DFT results

- rhombohedral AuSn$_{2}$Sb (R-3m): LAK atomic volume 28 Å³ per atom
- tetragonal Ag$_{4}$Pd$_{4}$Ge (I4/mmm): DFT (PBEsol) atomic volume 15 Å³ per atom
- tetragonal TaNi$_{6}$Sn (P4/mmm): r2SCAN+rVV10 atomic volume 12 Å³ per atom
- rhombohedral LiLuC$_{2}$O$_{6}$ (R-3): DFT (PBEsol) atomic volume 10 Å³ per atom
- monoclinic SrAl$_{4}$O$_{7}$ (C2/c), biaxially strained by -1% in the (001) plane: rigid-ion Morse (force field) atomic volume 12 Å³ per atom; vs experimental value: unstrained SrAl4O7 (C2/c): volume 13.03 Å³/atom (diffraction)
- tetragonal LaRu$_{2}$SiAs (I4mm): PET-OMAD-S (machine-learned potential) atomic volume 18 Å³ per atom
- YGaSi2 (P4/mmm): hybrid DFT (HSE06) atomic volume 18 Å³ per atom
- MnP-type NiSi (Pnma), biaxially strained by -1% in the (100) plane: PET-OMAD-S (machine-learned potential) atomic volume 12 Å³ per atom; vs experimental value: unstrained NiSi (Pnma): volume 12.09 Å³/atom (diffraction)
- trigonal PdAuIn$_{2}$ (P-3m1), biaxially strained by -1.5% in the (0001) plane: DFT (PBEsol) atomic volume 20 Å³ per atom
- Ru3Al2Si (Cmmm): DFT (r2SCAN) atomic volume 13 Å³ per atom
- trigonal Sn$_{3}$Te$_{2}$Se (P-3m1): DFT (r2SCAN) atomic volume 31 Å³ per atom
- tetragonal LiLa$_{2}$CuO$_{2}$S$_{2}$ (P-4m2), biaxially strained by -1.6% in the (100) plane: r2SCAN+D4 atomic volume 17 Å³ per atom
- rhombohedral NiPt$_{3}$As$_{8}$ (R-3): DFT (r2SCAN) atomic volume 18 Å³ per atom
- orthorhombic CdHg$_{3}$STe$_{3}$ (Amm2), biaxially strained by +0.8% in the (001) plane: PET-OMAD-S (machine-learned potential) atomic volume 32 Å³ per atom
- hexagonal VCrIr$_{3}$Co$_{3}$ (P-6m2): DFT (r2SCAN) (remark: doubtful) atomic volume 13 Å³ per atom
- trigonal Bi$_{2}$O$_{2}$S (P-3m1), biaxially strained by +2% in the (0001) plane: hybrid DFT (HSE06) atomic volume 19 Å³ per atom
- α-Bi$_{2}$Te$_{3}$, under 6 GPa pressure: rVV10 atomic volume 32 Å³ per atom; vs experimental value: Bi2Te3 (R-3m) at ambient pressure: volume 33.87 Å³/atom (diffraction)
- tetragonal Pd$_{7}$In (I4/mmm), [100] axis strained uniaxially by +3%: GFN1-xTB (tight binding) atomic volume 16 Å³ per atom
- rhombohedral NiRhF$_{6}$ (R-3), biaxially strained by +1.2% in the (0001) plane: DFT (r2SCAN) atomic volume 12 Å³ per atom
- tetragonal Ti$_{4}$MoCu$_{3}$ (P4/mmm): DFT (r2SCAN) atomic volume 15 Å³ per atom
- orthorhombic InGaB$_{2}$As$_{4}$ (Amm2): DFT (PBEsol) atomic volume 19 Å³ per atom
- orthorhombic NaPSSe$_{2}$ (Immm): hybrid DFT (HSE06) atomic volume 29 Å³ per atom
- trigonal Ca$_{3}$Sb$_{2}$ (P-3m1): rSCAN (remark: doubtful: it relaxed to a cell whose proportions differ from the given one's by over 8%) atomic volume 34 Å³ per atom
- tetragonal B$_{4}$PAsSb$_{2}$ (I-42m), biaxially strained by -1.5% in the (001) plane: TM atomic volume 15 Å³ per atom
- YAlO3 (Pnma), at 6 GPa: PET-OMat-S (machine-learned potential) atomic volume 10 Å³ per atom; vs experimental value: YAlO3 (P63/mmc) at ambient pressure: volume 12.34 Å³/atom (diffraction)
- monoclinic SnSi$_{2}$Ge$_{2}$ (Cm), under 0.5 GPa pressure: rev-vdW-DF2 atomic volume 25 Å³ per atom
- Ti2PtRuSi2 (Pmn21): MACE-MPA-0 (machine-learned potential) atomic volume 15 Å³ per atom
- cubic AlVO$_{4}$ (F-43m): DFT (r2SCAN) atomic volume 21 Å³ per atom
- cubic NaLi$_{3}$O$_{2}$ (Pn-3m): DFT (LDA) atomic volume 9 Å³ per atom
- 2H-WSe$_{2}$ (P6$_{3}$/mmc), biaxially strained by +0.75% in the (0001) plane: r2SCAN+D3(BJ) atomic volume 21 Å³ per atom; vs experimental value: unstrained WSe2 (P63/mmc): volume 20.15 Å³/atom (diffraction)
- cubic BeZn$_{3}$S$_{4}$ (P-43m): PET-OMat-S (machine-learned potential) atomic volume 19 Å³ per atom
- monoclinic CsH$_{2}$N (Cm): DFT (r2SCAN) atomic volume 19 Å³ per atom